DFT results

1. sodium cyanate [R3m]: DFT-r2SCAN energy of formation -1.05 eV per atom [expt.: formation enthalpy -405 kJ/mol (298.15 K, critically evaluated thermochemical data)]
2. chalcopyrite-type ZGP: r2SCANh energy of formation -0.30 eV per atom [expt.: formation enthalpy -96.7 kJ/mol, or -0.251 eV/atom]
3. Zr4PdGa intermetallic [I422]: DFT-r2SCAN energy of formation -0.49 eV per atom
4. BiAl2S4 [P4/nnc]: r2SCANh energy of formation -1.05 eV per atom
5. Ta5B6 [Cmmm]: r2SCAN+rVV10 energy of formation -0.87 eV per atom
6. Sn3Te4 (tin telluride) [Pm-3m]: r2SCAN+rVV10 energy of formation -0.10 eV per atom
7. Zr3Zn2O (zirconium zinc oxide) [P4132]: DFT-r2SCAN energy of formation -1.13 eV per atom
8. Sc2Zr2Co2In5 [P2/m]: DFT-r2SCAN energy of formation -0.43 eV per atom
9. RbCu3Se2 (rubidium copper selenide) [C2/m]: DFT-HSE06 energy of formation -0.58 eV per atom
10. Cd3I2 (cadmium iodide) [Fddd]: r2SCAN+D4 energy of formation -0.27 eV per atom
11. LaNi3Si2 (lanthanum nickel silicide) [P63/mmc]: DFT-r2SCAN energy of formation -0.69 eV per atom
12. C1 Cu1 Nb2 S2 [P3m1]: DFT-r2SCAN energy of formation -0.85 eV per atom
13. O13 Ta2 Te4 [Pc]: DFT-r2SCAN energy of formation -1.81 eV per atom
14. SrZnSb2 (strontium zinc antimonide) [Pnma]: DFT-r2SCAN energy of formation -0.69 eV per atom
15. monoclinic rubidium molybdate: r2SCAN+rVV10 energy of formation -2.30 eV per atom [expt.: formation enthalpy -2.2116 eV/atom]
16. Ca2Ir2Si (calcium iridium silicide) [C2/c]: r2SCAN+rVV10 energy of formation -0.77 eV per atom